Computed values

compound & space group & system & method & volume [Å³ per atom] & experiment \\
\hline
Rh1 Sn1 & Pm$\bar{3}$m & - & r2SCAN & 16.9 & Rh1 Sn1 (P213): volume 16.90 Å³/atom (diffraction) \\
ordered Na$_{1.5}$Li$_{0.5}$PdHg & I$\bar{4}$2d & - & r2SCAN & 19.1 & - \\
Hg1 Pd1 & Imma & - & r2SCAN & 17.6 & Hg1 Pd1 (P4/mmm): volume 16.91 Å³/atom (diffraction) \\
ordered TiNI$_{0.5}$Cl$_{0.5}$ & P2$_{1}$/m & - & r2SCAN & 20.0 & - \\
Ga4 Li3 Ni4 Zn5 & P$\bar{4}$3m & - & r2SCAN & 12.4 & - \\
ordered K$_{0.5}$Na$_{0.5}$SbO$_{3}$ & I$\bar{4}$2m & - & r2SCAN+rVV10 & 11.9 & - \\
Cd1 Ni1 Te1 & F$\bar{4}$3m & - & r2SCAN & 20.1 & - \\
Br5 Cs1 Sr2 & I4/mcm & - & r2SCAN+rVV10 & 33.8 & - \\
Li1 Nb1 O4 Sr1 & I$\bar{4}$ & - & PBE & 15.1 & - \\
HfTa2VO6 & P1 & no spin & PBE & 13.6 & - \\
Mn1 Na2 O6 Re1 & P$\bar{1}$ & - & r2SCAN & 10.6 & - \\
NaOCN (sodium cyanate) & Ima2 & - & r2SCAN & 13.2 & - \\